Calculations on Cu2 Te1 in C2/m, #12 with r2SCAN yield a volumetric mass density of 7.14 g/cm³, a formation energy ΔEcp relative to the most competing phases of 12 meV/atom, a cohesive energy of 3.42 eV atom⁻¹ and a density of states at the Fermi level of 0.23 per eV per atom. As measured, Cu2 Te1 (hexagonal, P6/mmm) has a density of 7.27 g/cm³. As measured, Cu2 Te1 (phase not stated) has a cohesive energy of 3.18 eV per atom (heats of formation). With r2SCAN+U, we obtain for Ni1 O24 Ti11 in Pmma, #51 a B0 of 232 GPa. Calculations on YGaSn2 in Pmma (no spin) with r2SCAN yield a formation energy per atom of -0.28 eV atom⁻¹. With r2SCAN, we obtain for Ca2 N3 V1 in C2/c, #15 a B0 of 103 GPa. With HSE06, we obtain for Mo2 O7 Sr1 in R-3m, #166 a calculated direct band gap of 5.39 eV. Calculations on Mg2 Ni2 O9 Ta2 in P-3c1, #165 with r2SCAN+U yield a largest atom-resolved magnetic moment of 1.71 μ_B and an E(lowest non-FM order) − E(FM) of -3 meV per magnetic atom. With r2SCAN+rVV10, we obtain for the (0 0 1) facet of Cs2 Cu1 Te4 V1 in Fddd, #70 an E_surf of 0.17 J/m^2. Calculations on Cu1 Li1 Lu2 Se4 in P2/m, #10 with r2SCAN+rVV10 yield a mean atomic volume of 22.0 Å³/atom. With r2SCAN+rVV10, we obtain for Mg1 Te1 in P4/nmm, #129 a B0 of 18 GPa. With r2SCAN, we obtain for Ce1 Ge1 Mn1 in P4/nmm, #129 a largest atom-resolved magnetic moment of 3.80 μ_B, a magnetisation μ0M of 0.00 T, a Fermi-level spin polarization magnitude of 0.00 % and an E(lowest non-FM order) − E(FM) of -126 meV per magnetic atom. Experiment gives Ce1 Ge1 Mn1 (P4/nmm) an ordered moment of 3.15 μB (for Mn, 2 K, neutron powder diffraction). With a fit to the RPA's screening (on r2SCAN's bands), we obtain for TlInSe2 in R-3m an inverse range of the dielectric screening of 1.20 Å⁻¹. Calculations on Be11RhSe12 in C2 with r2SCANh yield a formation energy per atom of -0.58 eV atom⁻¹. Calculations on B6 O12 U1 in Pc, #7 with r2SCAN yield a mean atomic volume of 12.5 Å³/atom. Calculations on B4 Co4 Lu1 in P4_2/nmc, #137 with r2SCAN yield a B0 of 243 GPa. Calculations on As1 Ga3 O6 in R3m, #160 with r2SCAN+rVV10 yield a formation energy per atom of -1.76 eV atom⁻¹. With HSE06, we obtain for Ge2 O6 Ti1 in C2/c, #15 a net magnetic moment μ of 0.00 Bohr magnetons per atom. Calculations on B2 Ga1 Nb2 in P4/mbm, #127 with a learned potential, on a structure that the potential relaxed and DFT didn't yield a V_MLIP (MLIP-relaxed geometry, not DFT-relaxed) of 11.81 Å³/atom, a MLIP formation energy (MLIP-relaxed structure, no DFT relaxation) of -0.456 eV atom⁻¹ and a MLIP energy above competing phases (MLIP-relaxed structure, no DFT relaxation) of 265 meV/atom. Calculations on the (110) surface of Na2GaAlS4 in I-42m with r2SCAN (remark: may be polar) yield an E_surf of 1.16 J/m^2. Calculations on Al2 Li1 Na1 Te4 in Pc, #7 with r2SCAN yield a volumetric mass density of 3.79 g/cm³, a formation energy ΔEcp relative to the most competing phases of 15 meV/atom and a cohesive energy of 3.20 eV atom⁻¹. With RPBE, we obtain for the (1 0 1) facet of Ho1 Pd2 Si1 in Pnma, #62 a RPBE adsorption energy of C of 2.70 eV, an E_ads of CH3 (RPBE) of 0.24 eV and a ΔE_C* − ΔE_CH3* from RPBE of 2.46 eV. Calculations on the (1 0 -1) facet of Nb2 O6 Sc1 in P2_1/c, #14 with r2SCAN yield an E_surf of 0.97 J/m^2. With r2SCAN, we obtain for As2 Cs1 Cu1 Ni12 Zn9 in P4/mmm, #123 a mean atomic volume of 13.6 Å³/atom. Calculations on As1 Hf3 Si4 Te1 in Cmcm, #63 with r2SCAN yield a mean atomic volume of 18.1 Å³/atom. Calculations on Ag2 Hg2 S4 Se1 Si1 in C2, #5 with G0W0 with spin-orbit coupling yield a calculated Eg of 1.41 eV.